Simulation summary

* WAl (space group P4/nmm), on the lattice of WSi: DFT-r2SCAN DOS within ~0.2 eV of EF 0.428 states/eV per atom, Fermi-surface average of vF 4.681 10⁵ m/s
* Ag2CdTiSe2Te2 (space group Fmm2): PET-OMAD-S (machine-learned potential) bulk modulus 49 GPa
* NbIrP (space group P-62m): PET-MAD-S 1.6 (machine-learned potential) elastic stiffness constant C44 88.13 GPa, VRH Poisson's ratio 0.316, longitudinal sound speed in the polycrystalline material 5.651 km/s, S-wave velocity of the polycrystalline material 2.929 km/s, Debye temperature from elastic wave velocities 399.5 K
* cuprite Cu2O, +1.5% [111] uniaxial strain: LDA+U volume 11.9 A^3/atom; vs experiment: unstrained Cu2O (Pn-3m): volume = 12.96 Å³/atom (diffraction)
* MgSnS2 (space group P63mc): rVV10 elastic stiffness constant C13 23.10 GPa, elastic stiffness constant C33 73.67 GPa, elastic stiffness constant C44 8.49 GPa, VRH Poisson's ratio 0.360, longitudinal sound speed in the polycrystalline material 4.111 km/s, S-wave velocity of the polycrystalline material 1.921 km/s
* ScGaTe3 (space group Cmc2_1): HSE06+D3(BJ) electron effective mass 0.32 m₀
* In2Al2N3As (space group Cm): DFT-PBEsol DOS within ~0.2 eV of EF 0.075 states/eV per atom
* ScSb3Se2Te4 (space group R3m): rVV10 (remark: doubtful: the gap is so narrow that the bands may be inverted) electron effective mass 0.23 m₀